Calculated properties

| Formula | Symmetry | System | Theory | Remark | Result | expt. |
|---|---|---|---|---|---|---|
| YAl2Si2 | P-3m1 | - | DFT (PBEsol) | - | phonon-limited resistivity at 300 K along the best direction 10.06 μΩ cm; ratio of the highest to the lowest resistivity by direction 9.36; resistivity at 300 K of a square wire 8 nm wide 19.6 μΩ cm | - |
| PdTl4I2 | I4/mmm | - | r2SCAN+rVV10 | - | volume 35.6 Å³ per atom | - |
| LaIr2GeSi | I4mm | - | DFT (r2SCAN) | - | formation energy -0.99 eV per atom | - |
| Lu3Y2In3 | Cmcm | - | DFT (r2SCAN) | - | largest atomic moment 0.09 μB; magnetisation 0.04 T; size of the spin polarisation at Fermi level 37 %; lead of parallel spins over the best other order 6.4 meV per magnetic atom | - |
| NaVO3 | R3c | - | r2SCAN+rVV10 | - | calculated band gap 2.40 eV | NaVO3 (C2/c): band gap = 3.1 eV (powder, 295 K, diffuse reflectance) |
| BaCu2Al2 | I4/mmm | - | DFT (PBEsol) | - | formation energy -0.15 eV per atom | - |
| vacancy-ordered double perovskite Cs2PtBr6 | - | - | r2SCAN+rVV10 | - | volume 33.0 Å³ per atom | - |
| Mg4HgIn | Amm2 | - | DFT (PBEsol) | - | resistivity at 300 K of a square wire 8 nm wide 16.3 μΩ cm | - |
| BaCuSi2As3 | P-62m | - | DFT (r2SCAN) | - | net magnetic moment 0.00 μB per atom | - |
| Cs3Na2LiSb2 | P63/mmc | gap: HSE06, wavelength: 589, thickness: 50 | r2SCAN with independent particles and HSE06's gap, where absorption reaches 1 per μm | 0.36 eV above the gap | photon energy at which absorption reaches 1 per μm 1.42 eV | - |
| Cd2SnSe4 | I-4 | - | perturbation theory for the dielectric response (r2SCAN) | - | electronic permittivity behind the polarons 7.05 | - |
| MoReB2 | I41md | - | DFT (r2SCAN) | - | volume 10.1 Å³ per atom | - |
| NdRh3B2 | P6/mmm | - | r2SCAN+rVV10 | 4f moments left out | net magnetic moment 0.00 μB per atom | - |
| Ba3NbSb2NTe | Pnma | gap: HSE06, wavelength: 589, thickness: 100 | an independent-particle absorption spectrum (r2SCAN, shifted to HSE06's gap) | - | calculated height of the onset of absorption above the band gap 0.05 eV; refractive index at 589 nm 3.72; birefringence at 589 nm 1.316 | - |
| Rb2SnO3 | Cmc21 | - | DFT (r2SCAN) | or more | hole mass in the heaviest direction 50 mₑ | - |
| K2Mg(SeO3)2 | R-3m | - | hybrid DFT (HSE06) | - | calculated least direct gap 6.17 eV; density 3.57 g/cm³; energy above competing phases -4 meV/atom | - |